Relaxed structures from a DFT study of interstitial N in Sc2O3 (Ia-3)

They can include metastable forms and reference structures, such as a clean host or a free molecule. Learned potentials proposed many of the starting structures, and made any amorphous part.

A periodic cell (NO48Sc32, charge +1), relaxed in r2SCAN with forces of up to 0.40 eV/Å left:
81
Lattice="0 0 -9.8336 0 9.8336 0 9.8336 0 0" pbc="T T T"
Sc 7.343 2.089 -9.823
Sc 2.494 2.837 -9.816
Sc 0.01 4.966 -9.8
Sc 7.368 7.04 -9.825
Sc 2.463 7.729 -9.832
Sc 9.817 9.795 -9.815
O 3.529 1.295 -8.891
O 6.312 3.627 -8.893
O 1.388 6.239 -8.9
O 8.434 8.538 -8.889
O 8.893 1.39 -8.556
O 0.927 3.527 -8.584
O 5.859 6.309 -8.554
O 3.979 8.443 -8.553
O 3.651 3.993 -8.463
O 6.195 0.932 -8.445
O 8.544 5.871 -8.418
O 1.284 8.899 -8.423
Sc 4.912 2.461 -7.74
Sc 0.001 7.373 -7.724
Sc 2.807 0.006 -7.38
Sc 7.039 4.917 -7.38
Sc 2.162 4.96 -7.427
Sc 7.698 9.819 -7.389
Sc 0.019 2.46 -7.071
Sc 4.924 7.382 -7.036
O 1.287 0.954 -6.295
O 8.572 3.953 -6.292
O 3.653 5.875 -6.303
O 6.194 8.891 -6.296
O 3.979 1.409 -6.21
O 5.856 3.519 -6.221
O 0.956 6.325 -6.2
O 8.862 8.401 -6.218
O 1.496 3.667 -6.043
O 8.429 1.253 -5.893
O 6.326 6.197 -5.869
O 3.513 8.552 -5.867
Sc 2.478 2.182 -4.991
Sc 7.324 2.74 -5.007
Sc 0.117 4.894 -4.979
Sc 9.786 9.75 -5.004
Sc 4.942 4.934 -4.916
Sc 2.484 7.039 -4.912
Sc 7.358 7.69 -4.906
Sc 4.889 9.822 -4.912
O 6.277 1.266 -3.995
O 3.574 3.646 -4.006
O 8.471 6.118 -3.984
O 1.39 8.599 -3.973
O 0.687 1.446 -3.684
N 0.605 2.89 -3.682
O 9.017 3.258 -3.671
O 3.991 6.308 -3.626
O 5.843 8.431 -3.627
O 3.539 0.984 -3.542
O 6.311 3.938 -3.549
O 1.306 5.865 -3.537
O 8.536 8.858 -3.543
Sc 4.921 2.457 -2.83
Sc 0.002 7.363 -2.818
Sc 2.806 4.903 -2.459
Sc 7.025 9.825 -2.459
Sc 7.703 4.96 -2.414
Sc 2.127 9.809 -2.418
Sc 4.91 7.377 -2.109
Sc 0.006 2.485 -1.799
O 6.213 5.857 -1.415
O 3.618 8.908 -1.411
O 8.514 0.893 -1.34
O 5.839 1.386 -1.303
O 3.998 3.529 -1.31
O 1.323 4.055 -1.283
O 8.883 6.338 -1.283
O 0.943 8.432 -1.287
O 1.426 1.275 -0.911
O 8.407 3.665 -0.909
O 3.532 6.211 -0.939
O 6.297 8.543 -0.937
Sc 4.912 0.005 -0.004
Sc 4.929 4.918 -0.011

A periodic cell (NO48Sc32, charge +1), relaxed in r2SCAN with forces of up to 0.27 eV/Å left:
81
Lattice="0 0 -9.8336 0 9.8336 0 9.8336 0 0" pbc="T T T"
Sc 7.347 2.08 -9.821
Sc 2.493 2.821 -9.814
Sc 0.005 4.946 -9.804
Sc 7.366 7.038 -9.821
Sc 9.821 9.8 -9.802
O 3.529 1.287 -8.881
O 6.316 3.624 -8.899
O 1.383 6.227 -8.912
O 8.432 8.536 -8.889
O 0.936 3.521 -8.564
O 5.858 6.303 -8.555
O 3.973 8.436 -8.553
O 6.2 0.922 -8.451
O 8.901 1.392 -8.538
O 3.653 3.983 -8.453
O 8.544 5.856 -8.426
O 1.285 8.896 -8.413
Sc 4.932 2.451 -7.744
Sc 9.829 7.368 -7.744
Sc 7.038 4.901 -7.383
Sc 2.16 4.964 -7.428
Sc 2.812 9.829 -7.369
Sc 7.693 9.809 -7.385
Sc 0.022 2.45 -7.035
Sc 4.924 7.376 -7.039
O 8.56 3.947 -6.298
O 3.666 5.856 -6.305
O 6.186 8.887 -6.288
O 1.307 0.953 -6.237
O 4.011 1.389 -6.225
O 5.872 3.5 -6.21
O 0.972 6.356 -6.22
O 8.833 8.358 -6.226
O 1.475 3.711 -5.99
O 8.439 1.225 -5.889
O 6.332 6.189 -5.879
O 3.516 8.539 -5.864
Sc 2.546 2.246 -5.034
Sc 7.362 2.718 -4.984
Sc 0.064 4.966 -5.009
Sc 9.802 9.687 -5.022
Sc 4.976 4.929 -4.914
Sc 2.497 7.015 -4.908
Sc 7.343 7.681 -4.9
Sc 4.88 9.812 -4.904
O 6.28 1.251 -3.987
O 3.615 3.662 -4.003
O 8.454 6.092 -3.978
O 1.4 8.534 -3.975
N 0.703 2.501 -3.762
O 9.212 3.225 -3.773
O 3.487 0.999 -3.554
O 4.003 6.297 -3.622
O 5.832 8.432 -3.622
O 0.392 1.149 -3.456
O 6.349 3.915 -3.54
O 1.304 5.827 -3.547
O 8.528 8.798 -3.536
Sc 4.926 2.445 -2.822
Sc 0.007 7.339 -2.806
Sc 2.812 4.895 -2.459
Sc 7.044 9.809 -2.454
Sc 7.695 4.958 -2.394
Sc 2.089 9.792 -2.433
Sc 4.904 7.378 -2.104
Sc 0.018 2.46 -1.827
O 6.205 5.856 -1.409
O 3.613 8.902 -1.412
O 8.504 0.887 -1.301
O 5.837 1.376 -1.303
O 3.997 3.521 -1.306
O 1.311 4.036 -1.304
O 8.882 6.325 -1.274
O 0.93 8.421 -1.283
O 1.428 1.27 -0.897
O 8.403 3.646 -0.948
O 3.526 6.205 -0.938
O 6.294 8.537 -0.937
Sc 4.904 0 -0.009
Sc 4.923 4.912 -0.008
Sc 2.459 7.725 -0.001

A periodic cell (NO48Sc32, atomic moments summing to 0.8 μB), relaxed in r2SCAN with forces of up to 0.17 eV/Å left:
81
Lattice="0 0 -9.8336 0 9.8336 0 9.8336 0 0" pbc="T T T"
Sc 4.896 4.986 -9.827
O 1.283 6.231 -8.978
O 3.512 1.312 -8.898
O 6.295 3.667 -8.911
O 8.437 8.591 -8.915
O 8.884 1.446 -8.561
O 0.937 3.562 -8.559
N 4.058 8.461 -8.594
O 6.192 0.979 -8.472
O 3.621 4.022 -8.452
O 8.53 5.887 -8.453
O 5.908 6.339 -8.522
O 1.302 8.941 -8.489
O 3.538 7.258 -8.34
Sc 9.828 7.412 -7.77
Sc 4.914 2.502 -7.74
Sc 7.717 0.038 -7.393
Sc 2.767 0.081 -7.356
Sc 7.029 4.941 -7.39
Sc 2.107 4.992 -7.409
Sc 9.827 2.516 -7.042
Sc 4.988 7.342 -6.91
O 1.283 0.986 -6.333
O 8.55 4.017 -6.323
O 6.234 8.945 -6.286
O 3.967 1.442 -6.213
O 5.864 3.542 -6.214
O 3.622 5.796 -6.213
O 0.947 6.362 -6.242
O 8.904 8.485 -6.23
O 8.437 1.331 -5.875
O 1.396 3.678 -5.883
O 3.528 8.575 -5.88
O 6.344 6.213 -5.818
Sc 4.915 0.042 -4.929
Sc 9.824 0.037 -4.942
Sc 2.454 2.165 -4.928
Sc 7.38 2.843 -4.927
Sc 4.919 4.925 -4.896
Sc 0.003 4.958 -4.942
Sc 2.467 7.044 -4.927
Sc 7.396 7.779 -4.921
O 6.307 1.324 -3.993
O 3.518 3.654 -3.975
O 8.445 6.245 -3.998
O 1.384 8.584 -4.013
O 0.924 1.445 -3.659
O 8.901 3.572 -3.651
O 3.991 6.342 -3.632
O 5.856 8.479 -3.641
O 3.618 0.984 -3.545
O 6.211 3.993 -3.512
O 1.289 5.893 -3.544
O 8.541 8.945 -3.547
Sc 4.907 2.501 -2.825
Sc 9.819 7.407 -2.846
Sc 7.023 0.037 -2.481
Sc 2.083 0.052 -2.507
Sc 2.803 4.947 -2.471
Sc 7.718 4.959 -2.47
Sc 9.821 2.503 -2.128
Sc 4.907 7.413 -2.13
O 3.6 8.938 -1.468
O 8.53 0.985 -1.411
O 1.278 4.009 -1.413
O 6.194 5.898 -1.394
O 5.845 1.441 -1.317
O 3.978 3.564 -1.29
O 8.876 6.349 -1.313
O 0.866 8.514 -1.348
O 1.387 1.336 -0.96
O 8.412 3.657 -0.972
O 3.502 6.242 -0.999
O 6.293 8.595 -0.955
Sc 4.909 0.1 -0.082
Sc 2.367 7.758 -0.132
Sc 9.82 0.059 -0.021
Sc 7.369 2.152 -0.013
Sc 2.444 2.855 -0.018
Sc 9.799 4.945 -0.016
Sc 7.365 7.067 -0.007

A periodic cell (NO48Sc32, charge -1), relaxed in r2SCAN with forces of up to 0.37 eV/Å left:
81
Lattice="0 0 -9.8336 0 9.8336 0 9.8336 0 0" pbc="T T T"
Sc 4.886 4.936 -9.832
N 6.233 3.677 -9.015
O 3.499 1.312 -8.915
O 1.351 6.213 -8.919
O 8.414 8.54 -8.94
O 8.983 1.281 -8.561
O 0.883 3.544 -8.561
O 5.809 6.4 -8.552
O 3.93 8.468 -8.566
O 6.178 0.87 -8.507
O 8.509 5.904 -8.455
O 1.268 8.891 -8.465
O 3.563 3.99 -8.446
O 7.372 3.222 -8.273
Sc 4.917 2.481 -7.753
Sc 9.804 7.39 -7.753
Sc 2.764 0.033 -7.404
Sc 7.711 0.013 -7.424
Sc 2.063 4.935 -7.389
Sc 6.993 4.999 -7.377
Sc 9.728 2.513 -7.06
Sc 4.874 7.42 -7.032
O 1.234 0.977 -6.349
O 3.581 5.89 -6.331
O 6.174 8.931 -6.325
O 3.932 1.41 -6.229
O 5.766 3.585 -6.196
O 8.52 4.085 -6.208
O 0.901 6.341 -6.214
O 8.86 8.464 -6.235
O 8.384 1.334 -5.886
O 1.348 3.65 -5.88
O 3.475 8.581 -5.874
O 6.245 6.264 -5.827
Sc 9.79 0.037 -4.954
Sc 2.414 2.134 -4.956
Sc 4.884 0.037 -4.947
Sc 7.329 2.87 -4.943
Sc 9.807 4.939 -4.902
Sc 4.864 4.952 -4.931
Sc 2.416 7.054 -4.936
Sc 7.337 7.76 -4.935
O 6.267 1.323 -4.016
O 3.469 3.655 -3.995
O 8.4 6.234 -3.982
O 1.345 8.575 -4.018
O 0.903 1.415 -3.665
O 5.811 8.473 -3.653
O 3.586 0.962 -3.553
O 8.863 3.539 -3.629
O 3.929 6.349 -3.644
O 8.507 8.923 -3.559
O 6.162 4.006 -3.532
O 1.262 5.898 -3.519
Sc 4.873 2.485 -2.829
Sc 9.791 7.395 -2.833
Sc 2.074 0.016 -2.493
Sc 6.978 0.018 -2.501
Sc 2.776 4.943 -2.464
Sc 7.687 4.929 -2.461
Sc 9.814 2.476 -2.133
Sc 4.882 7.399 -2.131
O 8.539 0.92 -1.447
O 5.808 1.384 -1.351
O 1.256 4.002 -1.406
O 6.163 5.903 -1.435
O 3.585 8.909 -1.429
O 3.929 3.543 -1.307
O 8.86 6.317 -1.305
O 0.926 8.43 -1.328
O 1.381 1.298 -0.972
O 8.433 3.617 -0.997
O 3.482 6.229 -0.962
O 6.283 8.567 -0.975
Sc 7.392 2.042 -0.068
Sc 4.878 0.021 -0.03
Sc 2.422 2.834 -0.013
Sc 9.763 4.909 -0.002
Sc 7.329 7.042 -0.026
Sc 2.431 7.733 -0.024
Sc 9.826 9.814 -0.032

A periodic cell (NO48Sc32, charge -2, atomic moments summing to 0.8 μB), relaxed in r2SCAN with forces of up to 0.15 eV/Å left:
81
Lattice="0 0 -9.8336 0 9.8336 0 9.8336 0 0" pbc="T T T"
Sc 0.037 0.027 -9.814
Sc 7.367 2.131 -9.798
Sc 2.458 2.785 -9.772
Sc 4.899 4.881 -9.807
Sc 9.795 4.948 -9.785
Sc 2.445 7.726 -9.815
Sc 7.243 7.126 -9.612
Sc 5.088 9.673 -9.579
O 8.652 8.514 -8.988
O 6.305 3.637 -8.881
O 1.38 6.203 -8.854
O 3.553 1.255 -8.828
O 8.913 1.393 -8.526
O 0.918 3.526 -8.498
O 5.713 6.102 -8.454
O 3.803 8.384 -8.478
O 6.243 1.13 -8.362
O 3.595 3.956 -8.402
O 8.499 5.88 -8.364
O 1.288 8.937 -8.404
O 6.301 8.482 -8.272
Sc 4.897 2.468 -7.671
Sc 0.025 7.397 -7.712
Sc 7.703 9.754 -7.439
Sc 2.781 0.004 -7.328
Sc 2.102 4.917 -7.327
Sc 6.987 4.893 -7.332
Sc 9.801 2.447 -6.98
Sc 4.979 7.442 -7.029
O 1.267 0.953 -6.264
O 8.531 3.977 -6.259
O 3.606 5.828 -6.246
O 0.932 6.304 -6.164
O 8.923 8.439 -6.196
O 3.926 1.432 -6.137
O 5.842 3.523 -6.144
N 6.205 9.017 -6.129
O 8.446 1.305 -5.794
O 1.37 3.634 -5.806
O 6.316 6.199 -5.803
O 3.482 8.556 -5.802
Sc 9.816 0.004 -4.889
Sc 2.434 2.131 -4.861
Sc 7.367 2.803 -4.866
Sc 4.91 4.936 -4.875
Sc 9.809 4.93 -4.877
Sc 2.458 7.022 -4.888
Sc 7.367 7.741 -4.885
Sc 4.854 0.023 -4.846
O 6.286 1.32 -3.909
O 3.515 3.639 -3.927
O 8.441 6.206 -3.92
O 1.389 8.547 -3.935
O 0.923 1.395 -3.584
O 8.886 3.539 -3.577
O 3.967 6.315 -3.585
O 5.835 8.454 -3.596
O 6.194 3.996 -3.45
O 1.276 5.854 -3.48
O 8.542 8.905 -3.493
O 3.598 0.986 -3.441
Sc 9.814 7.38 -2.752
Sc 4.92 2.451 -2.728
Sc 7.017 0.022 -2.425
Sc 2.789 4.915 -2.414
Sc 7.712 4.961 -2.38
Sc 2.13 9.825 -2.406
Sc -0.001 2.477 -2.072
Sc 4.913 7.386 -2.071
O 8.559 0.971 -1.379
O 1.274 3.993 -1.333
O 6.191 5.875 -1.307
O 0.954 8.458 -1.272
O 3.655 8.88 -1.325
O 5.867 1.371 -1.212
O 3.935 3.493 -1.248
O 8.894 6.323 -1.233
O 6.346 8.536 -1.013
O 1.424 1.307 -0.925
O 8.437 3.651 -0.897
O 3.498 6.191 -0.917

A periodic cell (NO48Sc32, charge -3), relaxed in r2SCAN:
81
Lattice="0 0 -9.8336 0 9.8336 0 9.8336 0 0" pbc="T T T"
Sc 2.435 2.792 -9.824
Sc 7.227 7.121 -9.695
Sc 5.036 9.627 -9.631
O 8.65 8.495 -9.068
O 3.519 1.307 -8.883
O 6.279 3.626 -8.933
O 1.342 6.199 -8.907
O 8.859 1.368 -8.562
O 0.889 3.518 -8.552
O 3.566 3.98 -8.461
O 5.709 6.08 -8.5
N 3.789 8.398 -8.53
O 6.196 1.111 -8.384
O 8.48 5.867 -8.427
O 6.336 8.436 -8.435
O 1.226 8.957 -8.433
Sc 9.832 7.401 -7.772
Sc 4.862 2.473 -7.726
Sc 7.61 9.698 -7.509
Sc 2.083 4.94 -7.38
Sc 6.966 4.903 -7.384
Sc 2.79 9.805 -7.411
Sc 5.013 7.53 -7.159
Sc 9.777 2.432 -7.031
O 1.244 0.964 -6.304
O 8.517 3.982 -6.309
O 3.582 5.817 -6.288
O 8.855 8.432 -6.255
O 3.931 1.432 -6.185
O 5.826 3.539 -6.199
O 0.912 6.324 -6.214
O 6.233 9.066 -6.087
O 1.348 3.643 -5.86
O 6.317 6.237 -5.855
O 8.418 1.316 -5.831
O 3.532 8.566 -5.802
Sc 9.788 0.015 -4.961
Sc 2.468 7.036 -4.953
Sc 4.866 0.028 -4.881
Sc 2.423 2.13 -4.926
Sc 7.349 2.817 -4.92
Sc 9.795 4.944 -4.934
Sc 4.895 4.961 -4.945
Sc 7.329 7.768 -4.907
O 6.273 1.337 -3.956
O 3.502 3.648 -3.991
O 8.418 6.225 -3.977
O 1.366 8.555 -4.011
O 0.9 1.402 -3.643
O 8.871 3.552 -3.63
O 3.953 6.315 -3.644
O 5.803 8.451 -3.629
O 3.586 0.999 -3.498
O 6.18 4.009 -3.51
O 1.263 5.867 -3.543
O 8.522 8.917 -3.544
Sc 4.904 2.466 -2.784
Sc 9.804 7.395 -2.811
Sc 6.998 0.034 -2.47
Sc 2.77 4.92 -2.476
Sc 2.106 9.827 -2.467
Sc 7.7 4.964 -2.435
Sc 9.813 2.476 -2.126
Sc 4.889 7.387 -2.126
O 8.541 0.977 -1.426
O 1.25 3.998 -1.398
O 6.174 5.864 -1.363
O 3.631 8.88 -1.431
O 5.86 1.398 -1.275
O 3.912 3.499 -1.306
O 8.898 6.308 -1.307
O 0.921 8.484 -1.344
O 6.335 8.528 -1.114
O 1.402 1.316 -0.986
O 3.474 6.177 -0.984
O 8.409 3.645 -0.949
Sc 0.022 0.028 -0.024
Sc 7.333 2.124 -0.007
Sc 4.871 4.892 -0.023
Sc 9.775 4.946 -0.005
Sc 2.447 7.735 -0.01

A periodic cell (NO48Sc32, charge -3), relaxed in r2SCAN with forces of up to 0.16 eV/Å left:
81
Lattice="0 0 -9.8336 0 9.8336 0 9.8336 0 0" pbc="T T T"
Sc 0.026 0.024 -9.788
Sc 7.369 2.12 -9.782
Sc 2.455 2.791 -9.768
Sc 4.903 4.885 -9.792
Sc 9.796 4.945 -9.783
Sc 2.443 7.733 -9.804
Sc 7.239 7.117 -9.644
Sc 5.089 9.662 -9.617
O 8.66 8.477 -9.002
O 6.305 3.627 -8.877
O 3.539 1.269 -8.829
O 1.382 6.202 -8.85
O 8.893 1.381 -8.51
O 0.914 3.518 -8.493
O 3.802 8.408 -8.481
O 6.287 8.453 -8.468
O 6.215 1.115 -8.365
O 3.592 3.961 -8.397
O 8.501 5.862 -8.369
O 5.722 6.097 -8.445
O 1.287 8.937 -8.392
Sc 4.888 2.462 -7.668
Sc 0.017 7.398 -7.711
Sc 7.579 9.659 -7.436
Sc 2.793 0.007 -7.324
Sc 2.099 4.919 -7.314
Sc 6.981 4.901 -7.33
Sc 5.081 7.55 -7.056
Sc 9.787 2.428 -6.969
O 1.269 0.947 -6.262
O 8.532 3.985 -6.255
O 3.6 5.821 -6.243
O 0.932 6.304 -6.161
O 8.928 8.432 -6.201
O 3.92 1.444 -6.136
O 5.84 3.528 -6.145
N 6.235 9.017 -6.058
O 8.452 1.325 -5.762
O 1.37 3.628 -5.797
O 6.324 6.214 -5.804
O 3.496 8.559 -5.812
Sc 9.798 0.002 -4.904
Sc 2.441 2.12 -4.853
Sc 7.367 2.811 -4.862
Sc 9.81 4.935 -4.871
Sc 4.909 4.955 -4.889
Sc 2.478 7.025 -4.903
Sc 7.319 7.791 -4.872
Sc 4.911 9.827 -4.856
O 6.291 1.344 -3.889
O 3.515 3.646 -3.931
O 8.448 6.203 -3.914
O 1.397 8.549 -3.94
O 0.914 1.393 -3.579
O 8.892 3.536 -3.569
O 3.969 6.316 -3.583
O 6.195 4.013 -3.454
O 1.289 5.854 -3.482
O 5.8 8.453 -3.541
O 8.547 8.914 -3.481
O 3.592 1.003 -3.414
Sc 9.819 7.381 -2.767
Sc 4.916 2.456 -2.733
Sc 7.02 0.028 -2.43
Sc 2.796 4.917 -2.416
Sc 7.725 4.959 -2.386
Sc 2.124 9.832 -2.408
Sc 9.832 2.47 -2.062
Sc 4.913 7.386 -2.066
O 8.562 0.97 -1.365
O 1.277 3.991 -1.337
O 6.192 5.86 -1.309
O 8.925 6.306 -1.253
O 0.952 8.459 -1.27
O 3.649 8.877 -1.322
O 5.87 1.377 -1.211
O 3.939 3.497 -1.243
O 6.364 8.527 -1.069
O 1.421 1.306 -0.914
O 8.435 3.645 -0.888
O 3.491 6.186 -0.905

A periodic cell (NO48Sc32, charge -2, atomic moments summing to 0.8 μB), relaxed in r2SCAN with forces of up to 0.15 eV/Å left:
81
Lattice="0 0 -9.8336 0 9.8336 0 9.8336 0 0" pbc="T T T"
Sc 2.428 2.799 -9.827
Sc 7.196 7.133 -9.685
Sc 5.027 9.724 -9.712
O 8.607 8.525 -9.01
O 3.523 1.294 -8.884
O 6.289 3.632 -8.932
O 1.344 6.192 -8.917
O 8.867 1.367 -8.558
O 0.888 3.522 -8.551
O 3.568 3.974 -8.458
O 5.702 6.078 -8.478
N 3.813 8.356 -8.538
O 6.174 8.456 -8.483
O 1.321 8.907 -8.454
O 6.197 1.125 -8.398
O 8.478 5.885 -8.424
Sc 0.001 7.392 -7.765
Sc 4.874 2.492 -7.723
Sc 7.576 9.696 -7.513
Sc 2.799 0.03 -7.365
Sc 2.086 4.935 -7.382
Sc 6.976 4.9 -7.384
Sc 5.011 7.473 -7.052
Sc 9.773 2.44 -7.033
O 1.254 0.958 -6.317
O 8.522 3.982 -6.308
O 3.596 5.842 -6.297
O 8.856 8.432 -6.256
O 3.936 1.433 -6.186
O 5.83 3.539 -6.195
O 0.916 6.321 -6.218
O 6.226 9.034 -6.096
O 1.356 3.64 -5.862
O 8.411 1.303 -5.847
O 6.32 6.233 -5.842
O 3.531 8.569 -5.822
Sc 9.784 0.01 -4.965
Sc 4.879 0.031 -4.871
Sc 2.422 2.136 -4.916
Sc 7.357 2.813 -4.921
Sc 9.801 4.937 -4.93
Sc 4.896 4.95 -4.934
Sc 2.457 7.035 -4.944
Sc 7.349 7.765 -4.9
O 6.274 1.336 -3.956
O 3.505 3.647 -3.991
O 8.421 6.221 -3.976
O 1.369 8.556 -4.008
O 0.902 1.402 -3.648
O 8.87 3.551 -3.63
O 3.952 6.314 -3.644
O 5.809 8.453 -3.636
O 3.589 0.994 -3.498
O 6.181 4.01 -3.508
O 1.266 5.866 -3.54
O 8.533 8.915 -3.547
Sc 4.903 2.473 -2.785
Sc 9.799 7.384 -2.811
Sc 2.099 0.002 -2.476
Sc 7.02 0.035 -2.478
Sc 2.77 4.911 -2.478
Sc 7.7 4.966 -2.431
Sc 9.814 2.479 -2.127
Sc 4.904 7.388 -2.138
O 8.552 0.969 -1.414
O 1.25 3.995 -1.395
O 6.175 5.875 -1.35
O 3.627 8.879 -1.428
O 5.857 1.395 -1.273
O 3.915 3.498 -1.302
O 8.887 6.319 -1.298
O 0.915 8.478 -1.337
O 6.342 8.545 -1.128
O 1.398 1.31 -0.977
O 8.412 3.645 -0.952
O 3.482 6.179 -0.989
Sc 2.419 7.689 -0.087
Sc 0.022 0.029 -0.015
Sc 7.352 2.129 -0.004
Sc 4.878 4.888 -0.016
Sc 9.767 4.949 -0.006

A periodic cell (NO48Sc32, charge +3), relaxed in r2SCAN with forces of up to 0.19 eV/Å left:
81
Lattice="0 0 -9.8336 0 9.8336 0 9.8336 0 0" pbc="T T T"
O 3.511 1.271 -8.904
O 6.285 3.65 -8.901
O 1.357 6.282 -8.867
O 8.555 8.559 -8.872
O 8.773 1.477 -8.622
O 0.93 3.575 -8.599
O 4.009 8.409 -8.572
O 3.618 3.988 -8.469
O 8.512 5.805 -8.464
O 5.862 6.329 -8.549
O 6.145 0.95 -8.442
N 0.984 0.139 -8.053
O 1.476 8.782 -7.997
Sc 4.918 2.524 -7.739
Sc 9.699 7.194 -7.652
Sc 7.702 0.033 -7.397
Sc 2.125 4.917 -7.391
Sc 6.974 4.928 -7.384
Sc 3.277 9.814 -7.322
Sc 9.665 2.662 -7.143
O 1.141 0.773 -6.956
Sc 4.956 7.327 -7.004
O 8.507 4.064 -6.301
O 3.631 5.853 -6.305
O 6.202 8.926 -6.313
O 3.949 1.45 -6.153
O 5.845 3.533 -6.211
O 0.941 6.255 -6.19
O 8.895 8.457 -6.192
O 8.534 1.326 -5.905
O 1.351 3.513 -5.93
O 6.321 6.218 -5.853
O 3.603 8.544 -5.795
Sc 7.374 2.828 -4.916
Sc 0.017 4.915 -4.884
Sc 4.939 4.948 -4.907
Sc 2.465 7.03 -4.913
Sc 7.376 7.715 -4.915
Sc 4.966 0.009 -4.835
Sc 2.535 2.231 -4.825
Sc 9.725 9.797 -4.807
O 6.346 1.303 -3.987
O 3.534 3.675 -3.964
O 8.474 6.227 -3.982
O 1.379 8.569 -3.987
O 0.971 1.405 -3.743
O 8.889 3.54 -3.655
O 3.988 6.329 -3.632
O 5.881 8.45 -3.625
O 3.66 0.991 -3.487
O 6.218 3.997 -3.536
O 1.308 5.87 -3.519
O 8.548 8.901 -3.491
Sc 4.954 2.502 -2.788
Sc 0.024 7.36 -2.789
Sc 2.136 0.014 -2.474
Sc 7.002 0.016 -2.47
Sc 2.825 4.945 -2.454
Sc 7.719 4.951 -2.473
Sc 0.012 2.526 -2.172
Sc 4.945 7.375 -2.13
O 8.51 1.022 -1.497
O 1.303 3.997 -1.425
O 6.211 5.879 -1.39
O 3.642 8.88 -1.421
O 5.844 1.401 -1.308
O 3.984 3.543 -1.29
O 8.893 6.347 -1.293
O 0.957 8.472 -1.215
O 1.356 1.306 -0.994
O 8.451 3.665 -0.976
O 3.526 6.215 -0.945
O 6.343 8.574 -0.934
Sc 9.669 0.093 -0.201
Sc 4.937 0.021 -0.064
Sc 7.32 2.19 -0.05
Sc 0.013 4.945 -0.065
Sc 2.514 7.668 -0.068
Sc 2.455 2.813 -0.03
Sc 4.923 4.933 -0.011
Sc 7.376 7.045 -0.02

A periodic cell (NO48Sc32, charge +3), relaxed in r2SCAN with forces of up to 0.18 eV/Å left:
81
Lattice="0 0 -9.8336 0 9.8336 0 9.8336 0 0" pbc="T T T"
O 3.529 1.272 -8.903
O 6.293 3.641 -8.906
O 1.36 6.323 -8.863
O 8.539 8.55 -8.889
O 8.801 1.434 -8.591
O 0.92 3.587 -8.586
O 5.854 6.319 -8.552
O 3.986 8.392 -8.58
O 3.612 3.985 -8.463
O 8.515 5.817 -8.453
O 6.163 0.94 -8.445
O 1.326 8.986 -8.164
N 1.099 0.432 -8.027
Sc 4.923 2.516 -7.743
Sc 9.705 7.222 -7.657
Sc 7.71 0.01 -7.392
Sc 2.115 4.931 -7.389
Sc 6.974 4.926 -7.386
Sc 3.259 9.785 -7.33
Sc 9.678 2.675 -7.111
Sc 4.954 7.314 -7.007
O 1.171 0.785 -6.788
O 8.504 4.062 -6.301
O 3.628 5.847 -6.304
O 6.193 8.914 -6.321
O 3.962 1.428 -6.167
O 5.845 3.527 -6.211
O 0.935 6.271 -6.187
O 8.885 8.448 -6.191
O 8.532 1.325 -5.901
O 1.354 3.541 -5.912
O 6.315 6.209 -5.852
O 3.59 8.527 -5.804
Sc 7.372 2.82 -4.914
Sc 0.01 4.922 -4.882
Sc 4.933 4.938 -4.909
Sc 2.463 7.016 -4.906
Sc 7.371 7.71 -4.918
Sc 4.969 0.001 -4.841
Sc 2.541 2.223 -4.841
Sc 9.731 9.784 -4.815
O 6.346 1.296 -3.984
O 3.531 3.661 -3.967
O 8.46 6.22 -3.979
O 1.379 8.556 -3.991
O 0.972 1.406 -3.755
O 8.891 3.534 -3.649
O 3.988 6.316 -3.628
O 5.881 8.443 -3.624
O 3.66 0.981 -3.502
O 6.213 3.986 -3.533
O 1.302 5.86 -3.514
O 8.544 8.895 -3.497
Sc 4.944 2.49 -2.791
Sc 0.018 7.356 -2.796
Sc 2.133 0.013 -2.492
Sc 7.011 0.008 -2.467
Sc 2.82 4.93 -2.456
Sc 7.721 4.935 -2.467
Sc 0.015 2.515 -2.166
Sc 4.945 7.367 -2.132
O 8.528 0.993 -1.47
O 1.297 3.996 -1.415
O 6.209 5.866 -1.393
O 3.647 8.885 -1.433
O 5.855 1.401 -1.306
O 3.977 3.53 -1.289
O 8.889 6.338 -1.294
O 0.956 8.464 -1.248
O 1.372 1.304 -1.013
O 8.454 3.648 -0.964
O 3.524 6.208 -0.952
O 6.336 8.563 -0.939
Sc 9.711 0.078 -0.189
Sc 4.943 0.01 -0.067
Sc 0.006 4.947 -0.056
Sc 2.516 7.668 -0.101
Sc 7.331 2.162 -0.036
Sc 2.445 2.811 -0.021
Sc 4.919 4.92 -0.014
Sc 7.376 7.041 -0.016
